Simulation summary

hexagonal delafossite CuScO$_{2}$ was studied in GW (G₀W₀@r2SCAN), where its calculated least direct gap equals 3.95 eV, its calculated band gap with spin-orbit coupling equals 3.84 eV and its calculated least direct gap with spin-orbit coupling equals 3.93 eV. In experiments on CuScO2 (phase not stated), the band gap is 3.5 eV. In experiments on CuScO2 (3-layer polytype, R-3m), the optical gap is 3.88 eV (powder, UV-vis absorption spectra).

Within r2SCAN, Y$_{2}$RuPt (P4/mmm) is found to have a field gradient Vzz (Pt) of -17.0 ×10²¹ V/m² and a field gradient's asymmetry (Pt) of 0.00.

a film of Ag(111) on AlPO$_{4}$(10−12) was studied in r2SCAN+rVV10 (remark: this method failed a lab check: a work of adhesion's change between two substrates), where its work of separation equals 0.35 J/m², its work of adhesion (at most twice the metal's surface energy) equals 0.35 J/m² and its contact angle equals 135 degrees.

Within r2SCAN+U+rVV10, V2Te2O7F2 (P-1) (at 300 K) is found to have a lattice thermal conductivity of 2.5 W/(m K), an isotopically pure lattice thermal conductivity of 2.5 W/(m K), a lattice thermal conductivity in 100 nm grains of 2.1 W/(m K), a lattice thermal diffusivity of 1.0 mm²/s and a heat capacity weighted anharmonic linewidth percent of frequency of 3.3.

Within r2SCAN, Hf$_{4}$CuAu (P4/mmm) is found to have a quadrupole coupling size (Au) of 278 MHz and a highest NQR line (Au) of 139 MHz.

the Si/Ge$_{1-x}$Sn$_{x}$ (x = 0.125) heterojunction on Ge(001) was studied in HSE06 + spin-orbit coupling (remark: the electron barrier from the first layer into the second missed its lab check), where its calculated second layer's gap equals 0.461 eV.

Within r2SCAN+rVV10, Cu$_{2}$CdSnTe$_{2}$S$_{2}$ (Fmm2) is found to have a rms displacement at 298 K (Cu, a) of 0.143 Å, a rms displacement at 298 K (Cu, b) of 0.140 Å, a rms displacement at 298 K (Cu, c) of 0.146 Å, a rms displacement at 298 K (Cd, a) of 0.135 Å, a rms displacement at 298 K (Cd, b) of 0.137 Å and a rms displacement at 298 K (Cd, c) of 0.136 Å.

Mn replacing Zn (Mn$_{Zn}$) in ZnBeTe$_{2}$ (Pmn2$_{1}$) (in the growth environment that most promotes this defect) was studied in r2SCAN+rVV10 with HSE06 band edges, where its formation energy with Fermi level at valence band top (charge 0) equals 0.22 eV.